First-principles data

DFT-HSE06 gives Na2CdSiO4 [Pmn21] a calculated VBM–CBM gap of 4.0 eV.
DD-r2SCANH with spin-orbit coupling predicts that palmierite-type strontium orthovanadate has a calculated VBM–CBM gap of 6.6 eV. Experiment gives Sr3V2O8 (R-3m) an optical gap of 3.75 eV (powder, diffuse reflectance edge).
DFT-r2SCAN gives In2CuDyTe3 [R3m] (remark: 4f levels left out) a calculated VBM–CBM gap of 0.0 eV.
DD-r2SCANH with spin-orbit coupling gives MgCs<sub>2</sub>SiO<sub>4</sub> [Cmc2<sub>1</sub>, No. 36] a calculated VBM–CBM gap of 7.6 eV.